Simulation summary

We ran HSE on CdSe in P3221 and found that its theoretical band gap is 0.8 eV. When CdSe (phase not stated) is measured, the band gap is 1.7 eV (bulk macrocrystals).
When CaMg2Sb2 in P-3m1 (+1.2% biaxial strain in the (10-10) plane) is calculated with GGA-PBEsol, the strain energy per atom is 1.992 meV per atom and the half-trace of the in-plane stress tensor (compression negative) is 0.941 GPa.
When Fe2 Mn1 Ni9 in #65 is calculated with GGA-PBEsol, the formation energy from the elements is -0.1 eV atom⁻¹.
We ran GGA-PBEsol on C1 Hf1 Pb1 Sn1 in #160 (P = 1 GPa) and found that its calculated density is 9.431 g/cc, its mean NN distance is 2.376 angstrom and its ⟨d⟩ from the Pb site to its 4 NNs is 3.330 angstrom.
When I1 N2 Sc1 V2 in #187 is calculated with GGA-PBE, the V/N is 14 Å^3/atom.
We ran LDA+U on a sheet of NiH2O2 and found that its hole effective mass m_h* harmonically averaged over directions is 1.065 m0 and its maximum spin magnetic moment on a single atom is 1.690 μ_B.
We ran GGA-PBEsol on Nb1 Si6 V1 W1 in #107 and found that its N(E) within ~0.2 eV of E_F is 0.289 states/eV per atom.
When ordered PbSe0.5Te0.5 in #8 is calculated with r²SCAN, the ⟨d⟩ from the Pb site to its 6 NNs is 3.191 angstrom.
We ran DFT-LDA on Hf3Zr2N5 in I4/mmm and found that its V/N is 11 Å^3/atom.
We ran GGA-PBEsol on Mg3 Se1 Te2 in #119 and found that its incompressibility is 40 GPa.
When SrRuO3 in I4/mcm (+2.25% biaxial strain in the (001) plane, other dimensions held) is calculated with PW91, the theoretical band gap is 0.0 eV. As measured, unstrained SrRuO3 (Pnma) has a band gap of 0 eV (a metal, no gap).
When In2Ga3N2As3 in Imm2 (-1% uniaxial strain along [100]) is calculated with PET-MAD-S 1.6 (machine-learned potential), the V/N is 19 Å^3/atom.
When Br3 Cl3 Cs3 Lu1 in #160 (P = 1 GPa) is calculated with PET-OMAD-S (machine-learned potential), the V/N is 38 Å^3/atom.
When Ba4 Hf1 O6 in #167 (+1.5% uniaxial deformation along [0001]) is calculated with r²SCAN, the theoretical min. direct gap is 3.575 eV.
When Hf2 N3 Ti1 in #139 is calculated with SevenNet-0 (machine-learned potential), the V/N is 11 Å^3/atom.
When ordered HgS0.2Se0.8 in #160 (uniaxial ε_[0001] = +2%, ε_⊥ = 0) is calculated with Stillinger-Weber (force field), the strain energy per atom is 2.916 meV per atom and the longitudinal stress in uniaxial tension (+) or compression (−) is 1.685 GPa.
When Al1 C2 Ti3 in #194 (biaxially strained by +1% in the (0001) plane) is calculated with PET-MAD-S 1.6 (machine-learned potential), the V/N is 13 Å^3/atom.
When ordered In0.5Ga0.5N in #156 (P = 6 GPa) is calculated with GGA-PBEsol, the V/N is 13 Å^3/atom.
We ran WC on rock salt InN and found that its V/N is 13 Å^3/atom. In experiments on InN (P63mc), the volume is 15.39 Å³/atom (diffraction).
We ran GGA-PBEsol on Na2 Pb1 Sn1 in #194 and found that its calculated density is 5.126 g/cc, its mean NN distance is 3.149 angstrom, its a is 5.362 angstrom, its c is 9.677 angstrom and its ⟨d⟩ from the Pb site to its 3 NNs is 3.096 angstrom.
We ran r2SCAN+D3(BJ) on PaOBr3 in C2/m and found that its lowest ω_opt(Γ) (< 0 if imaginary) is 24.83 cm⁻¹.
When Cu3 Na8 O10 V2 in #8 is calculated with PBE+U, the formation energy from the elements is -1.6 eV atom⁻¹.
We ran DFT-LDA on an ultrathin sheet of ordered In0.5Ga0.5Se (+1.6% in-plane uniaxial strain perpendicular to the shortest lattice vector) (remark: doubtful) and found that its electron affinity χ is 4.9 eV.
When N8 Si3 Zr3 in #174 is calculated with MACE-MPA-0+D3(BJ) (machine-learned potential), the V/N is 13 Å^3/atom.